Simulation summary

We ran r2SCAN meta-GGA on a (010) slab of PtPdGe2 (space group #26) (18.5 Å thin film) (remark: doubtful: it includes the strain energy of another functional's geometry) and found that its surface energy σ is 1.75 J m⁻².
We ran DFT (PBE) on the (110) surface of TiAl (space group Pmmm) (9.5 Å film) (remark: doubtful: it includes the strain energy of another functional's geometry) and found that its surface energy σ is 1.42 J m⁻².
We ran DFT (PBE) on a neutral In monovacancy (V(In)) (site 2 of 2) in Sc3In2AlN6 (space group #156) (36-atom supercell) and found that its average outward breathing displacement of the defect's nearest neighbours is 0.212 angstrom and its maximum host-atom displacement is 0.257 angstrom.
When the (111) surface of cubic SrF2 (space group Fm-3m) (6.6 Å film) is calculated with r2SCAN meta-GGA, the surface energy σ is 0.44 J m⁻². In the lab, it shows a surface energy of 0.356 J/m² (single crystal, (111) face, cleavage).
When neutral Al on the Ga site (Al(Ga)) in Al3GaN4 (space group #221) (32-atom supercell) is calculated with r²SCAN+D3(BJ), the computed widest DOS gap near the Fermi level EF is 3.003 eV and the computed HOMO-LUMO gap is 3.003 eV. When Al0.75Ga0.25N (alloy, wurtzite, P63mc) is measured, the band gap is 5.25 eV (film, 300 K, deep-UV photoluminescence).
We ran DFT-LDA on CsRb2TaO8 (space group #121) and found that its atomic volume is 16.1 Å³ per atom.
When the (11-20) surface of MoPH (space group P-6m2) (9.1 Å film) is calculated with DFT (PBE), the separation of the film's two opposite outermost atomic planes is 8.347 angstrom and the minimum atomic pair distance r_min is 1.756 angstrom.
We ran r2SCAN meta-GGA on SnGe (space group #160) (remark: doubtful: it includes the strain energy of another functional's geometry) and found that its formation energy from the elements is 0.11 eV/atom.
When a neutral H interstitial defect (H(i)) in TiNi3-type ThPd3 (space group #194) (in the palladium-rich limit, using a cell of 32 atoms) is calculated with r²SCAN+SOC (remark: doubtful: it includes the strain energy of another functional's geometry), the energy of formation is 0.25 eV.
We ran DFT-LDA on a 2D slab of NbWTe4 (space group #8) (3-layer-thick film) and found that its near-Fermi-level density of states (DOS, window half-width ≈ 0.2 eV) is 0.554 states/eV per atom.
When InAlO3 (space group #12) is calculated with DFT-LDA, the bulk modulus is 180 GPa.
We ran DFT (PBEsol) on a (111) film of TiPt3 (about 9 Å thick, with Ni for the outermost Pt) and found that its near-Fermi-level density of states (DOS, window half-width ≈ 0.2 eV) is 0.618 states/eV per atom.